Computed values

With vdW-DF3-opt2, we obtain for orthorhombic Mo2C an enthalpy of formation of -0.18 eV per atom. As measured, it has a formation enthalpy of -52.3 kJ/mol (orthorhombic, 298 K).
With r²SCAN, we obtain for Si-I a bulk modulus K of 97 GPa. In experiments on Si (Fd-3m), the bulk modulus is 97.9 GPa (298 K, adiabatic, Voigt-Reuss-Hill average).
With r²SCAN, we obtain for Fe2P-type Pt2Ge (P-62m) a cell parameter a of 6.721 Å and a unit-cell edge length c of 3.564 Å. Experiment gives it a = 6.683, c = 3.527 Å (Fe2P type).
Calculations on niggliite (PtSn) with BEEF-vdW yield an enthalpy of formation of -0.53 eV per atom. Experimentally, it has a formation enthalpy of -117 kJ/mol (give or take 0.022, at 298 K, by direct calorimetry).
With G0W0 from PBE, we obtain for Bi3O4Cl (C2/c) (on the r2SCAN structure) a calculated bandgap of 3.76 eV. In experiments on Bi3O4Cl (C2/c), the optical gap is 2.79 eV (at an unstated temperature, on a powder).
Calculations on half-Heusler ErPdBi with vdW-DF-cx yield a bulk modulus K of 92 GPa.
With GGA-PBE, we obtain for zircon-type YPO4 a calculated minimum direct band gap of 5.94 eV. In experiments on it, the optical gap is 8.55 eV (powder, 7 K, exciton peak in VUV luminescence excitation spectrum).
Calculations on BaV2O6·H2O (P212121) with rev-vdW-DF2 yield a calculated bandgap of 3.07 eV.